Simulation summary

Q: What does r2SCAN give for CrCo₃ (Pmmn, #59) (remark: doubtful)?
A: The longitudinal speed of sound in a polycrystal is 5.999 km/s, the transverse speed of sound in a polycrystal is 3.619 km/s and the elastic Debye temperature is 534.2 K.

Task: estimate the HSE06 result for Mo3Ru3AgAl (Pmm2) (+1.5% shear strain between [010] and [001]).
Answer: density of states within about 0.2 eV of the Fermi level 0.647 states/eV per atom, energy relative to the unstrained cell 0.382 meV/atom and shear stress 0.568 GPa

Q: What does WC give for NpS₂ (P4/nmm, #129)?
A: The net moment is 1.19 μB per atom.

Task: estimate the HSE06 result for Ru6BSi2 (P-62m) (remark: without LO-TO splitting).
Answer: top optical phonon 628 cm⁻¹

Q: What does r2SCAN give for Ti₅CoZn₄ (P4/mmm, #123)?
A: The bulk modulus is 136 GPa.

Q: What does r2SCAN+D3(BJ) give for C₁₈H₁₆N₂O₄ (P-1, #2) (under biaxial strain of -3% in the (100) plane, other dimensions fixed) (remark: doubtful)?
A: The mean electron mass is 3.13 electron masses.

Q: What does BLYP give for FeCo₂PtNi₄ (Pmmm, #47)?
A: The density of states within about 0.2 eV of the Fermi level is 1.073 states/eV per atom, the spin polarisation near the Fermi level is -69.27 % and the largest spin moment on one atom is 2.761 μB.

Task: estimate the SG4 result for LaCoAl₄ (Cmcm, #63).
Answer: density of states within about 0.4 eV of the Fermi level 0.457 states/eV per atom

Q: What does PET-OMat-S (machine-learned potential) give for Cr₄Ga (I4/m, #87)?
A: The volume is 12.0 Å³ per atom.

Task: estimate the vdW-DF result for C₂H₈BrN (C2/m, #12) (remark: doubtful).
Answer: hole mass (harmonic mean over directions) 2.474 m_e

Task: estimate the r2SCAN result for AlCoNiCu (Pmmm, #47).
Answer: Poisson's ratio (Hill average) 0.312, longitudinal speed of sound in a polycrystal 5.869 km/s, transverse speed of sound in a polycrystal 3.068 km/s and elastic Debye temperature 455.5 K

Q: What does PBEsol give for Cu₂In₂S₃Te (C2, #5)?
A: The volume is 22.7 Å³ per atom.

Task: estimate the PBEsol result for FeCoMn (Pnma, #62) (+1% uniaxial deformation along [010]).
Answer: calculated band gap 0.00 eV

Q: What does r2SCAN give for YTlSe₂ (R-3m, #166) (in the unit cell of ScTlSe₂)?
A: The mean distance to the nearest neighbour is 2.906 Å and the mean distance from the Y site to its 6 nearest neighbours is 2.812 Å.

Task: estimate the HSE06 result for IrPd₂AgO₆ (R3, #146) (in the unit cell of IrNi₂AgO₆).
Answer: density of states within about 0.2 eV of the Fermi level 0.198 states/eV per atom

Q: What does Stillinger-Weber (force field) give for zinc monosulfide (ZnS) (P6₃mc, #186) (under 10 GPa)?
A: The volume is 18.4 Å³ per atom.
Experiment gives ZnS (16-layer polytype, P63mc) at ambient pressure a volume of 19.78 Å³/atom (diffraction).

Q: What does PET-OMat-S (machine-learned potential) give for CsAsH₄ (C2, #5) (remark: doubtful: it relaxed to a cell whose proportions differ from the given one's by over 8%)?
A: The volume is 21.2 Å³ per atom.

Task: estimate the PBEsol result for HfZrTi₂Pd₄Cu₄In₄ (I-42m, #121).
Answer: calculated band gap 0.00 eV

Task: estimate the optB88-vdW result for PtPd2Tl (P4/mmm).
Answer: bulk modulus 143 GPa

Q: What does MACE-MPA-0 (machine-learned potential) give for VCrPt6 (P4/mmm) (remark: without LO-TO splitting)?
A: The top optical phonon is 200 cm⁻¹.

Q: What does PBEsol give for barium titanium selenide (BaTiSe₃) (P4mm, #99)?
A: The volume is 25.0 Å³ per atom.

Q: What does PBEsol give for MnIr₂Ga₄ (R-3m, #166)?
A: The density of states within about 0.2 eV of the Fermi level is 0.317 states/eV per atom, the spin polarisation near the Fermi level is -17.84 %, the shear modulus (Hill average) is 54.39 GPa, the Young's modulus (Hill average) is 147.3 GPa, the elastic constant C11 is 260.1 GPa and the elastic constant C12 is 158.4 GPa.

Q: What does PBEsol+D3(BJ) give for Ca₂Mg₂SiGe (Cm, #8) (remark: doubtful: it includes the strain energy of another functional's geometry)?
A: The energy relative to the Pmc21 order is 0.045 meV/atom.

Task: estimate the PBEsol result for HfTiMo2O10 (P-1) (+0.8% uniaxial strain along [001]).
Answer: mean electron mass 1.02 electron masses